Computed values

Within PBE0, a neutral S(Mo) center (next to 6 Se) in MoSSe [P6̄m2] (24-atom cell) (remark: doubtful: the step to a band edge, which was taken from another method's bands, may not hold here) is found to have a theoretical gap between filled and empty levels of 0.000 eV.
Within LDA, a neutral Mg(Sn) center (site 2 of 2) in Sn₃MgO₄ [I4mm] (32-atom cell) is found to have a theoretical widest gap near the Fermi level of 1.481 eV and a theoretical gap between filled and empty levels of 1.481 eV.
PdPtGeSi(0 1 0) [Pmc2₁] (18.5 Å film) was studied in LDA, where its density of states within about 0.2 eV of the Fermi level equals 0.403 states/eV per atom.
Within GGA-PBE, the (110) surface of GeSiC2 [I-42d] (7.9 Å film, hydrogen-capped) is found to have a distance between the film's outermost nuclei other than H of 6.360 Å and a shortest distance between two atoms other than H of 1.872 Å.
Ga6P5N [Cm] was studied in GGA-PBEsol, where its mean distance from P to its 4 nearest neighbours equals 2.299 Å and its mean distance from N to its 4 nearest neighbours equals 1.992 Å.
thallium gallium ditelluride(1 0 1) [I4/mcm] (7.9 Å film) was studied in GGA-PBEsol, where its surface energy equals 0.38 J/m².
The (0 1 0) facet of sinoite (disilicon dinitride oxide) (5.5 Å film) was studied in GGA-PBEsol (remark: doubtful: it includes the strain energy of another functional's geometry), where its surface energy equals 2.15 J/m².
A neutral As(Al) center in AlBa₃As₃ [Cmce] (28-atom cell, from the pure elements) was studied in GGA-PBE, where its formation energy equals 1.65 eV.
Within vdW-DF-C09, a neutral V(S) center in lead sulphide [P6₃mc] (36-atom cell, Pb-rich) (remark: doubtful: this method may have relaxed the cell to another structure than the given one) is found to have a formation energy of 0.78 eV.
Within LDA, AlAu(0 0 1) [Pnma] (12.5 Å film) is found to have a theoretical band gap of 0.00 eV. Experimentally, bulk AlAu (phase not stated) has a band gap of 0 eV (metallic, no gap).
Within WC, VTiTa₂B₄ [P2/m] is found to have a density of states within about 0.4 eV of the Fermi level of 0.263 states/eV per atom.
A-type scandium(III) oxide(0001) (16.6 Å film) was studied in HSE06, where its ionization potential equals 7.97 eV.
Within r²SCAN, a sheet of cadmium(II) chloride [R3̄m] (4 layers) is found to have an electron affinity of 4.07 eV.
calcium acetylide [Cmcm] was studied in LDA, where its density of states within about 0.2 eV of the Fermi level equals 0.190 states/eV per atom.
The (101) surface of InTe [I4/mcm] (5.4 Å film) was studied in HSEsol, where its ionization potential equals 5.02 eV.
o-hafnium dioxide(1 0 0) [Pca2₁] (7.9 Å film) was studied in PW91, where its electron affinity equals 2.90 eV. When HfO2 (phase not stated) is measured, the electron affinity is 2.5 eV.
A sheet of Ge₂P₂Te [P3̄m1] (2 layers) was studied in r2SCAN+D3(BJ), where its work function equals 5.20 eV.
ordered Hf₀.₅Ti₀.₅Si(1 0 0) [Pmn2₁] (7.4 Å film) was studied in RPBE, where its work function equals 3.40 eV.
PdPtSi₂ [P2₁/m] was studied in PET-MAD-S 1.6 (machine-learned potential), where its lowest optical phonon at the zone centre (negative if imaginary) equals 57.95 cm⁻¹.
Within PBE+D3(BJ), CdI2-type magnesium diiodide is found to have a mean electronic relative permittivity of 4.365, a long-wavelength refractive index (mean over directions) of 2.089 and a birefringence (extraordinary less ordinary index) of -0.115.
A sheet of W3MoS6Se2 [Cm] (2 layers) was studied in PBE+D3(BJ) (remark: doubtful), where its ionization potential equals 5.48 eV.
A Br(Se) center in pyrite-type osmium diselenide (1 in 16) was studied in GGA-PBEsol, where its density of states within about 0.4 eV of the Fermi level equals 0.106 states/eV per atom.
Within PET-OMat-S (machine-learned potential), Sn₂AuLi(101̄0) [P3̄m1] (3.8 Å film) is found to have a surface energy of 0.42 J/m².
A Pd(Pt) center in L12 Ni₃Pt (1 in 8) was studied in GGA-PBE, where its lattice constant a equals 3.652 Å, its mean distance from the doped site to its 12 nearest neighbours equals 2.585 Å and its change in volume per atom equals -0.097 %.
SnGeSi(1 0 0) [Imm2] (6.2 Å film, hydrogen-capped) was studied in MACE-MPA-0 (machine-learned potential), where its surface energy relative to the bulk and H2 molecules equals 0.184 J/m².
Cd₂Y₂Cs₂TeSe₅ [Amm2] was studied in GGA-PBE, where its theoretical band gap equals 1.94 eV.
A Mn(Fe) center in NiFeB₂ [Pmn2₁] (25% Mn) was studied in GGA-PBE, where its lattice constant a equals 2.962 Å, its lattice constant b equals 5.431 Å, its lattice constant c equals 3.979 Å, its mean distance from the doped site to its 7 nearest neighbours equals 2.132 Å and its change in volume per atom equals 1.183 %.
CsPbI2Br perovskite [P4/mmm] was studied in GGA-PBE, where its mean electron effective mass equals 0.18 electron masses.
MoNb₃N₄ [Pmm2] was studied in MACE-MPA-0 (machine-learned potential), where its formation energy equals -0.88 eV per atom.
η-Sn₄Au [Ccce] was studied in GGA-PBEsol, where its volume equals 24.8 Å³ per atom. In experiments on Sn4Au (Aea2), the volume is 24.84 Å³/atom (diffraction).
Within GGA-PBE, the (100) surface of Ge2Si [I-4m2] (8.0 Å film, hydrogen-capped) is found to have a theoretical band gap of 1.23 eV.
Nb₄CN₄ [I4/m] was studied in PET-OMAD-S (machine-learned potential), where its formation energy equals -0.99 eV per atom.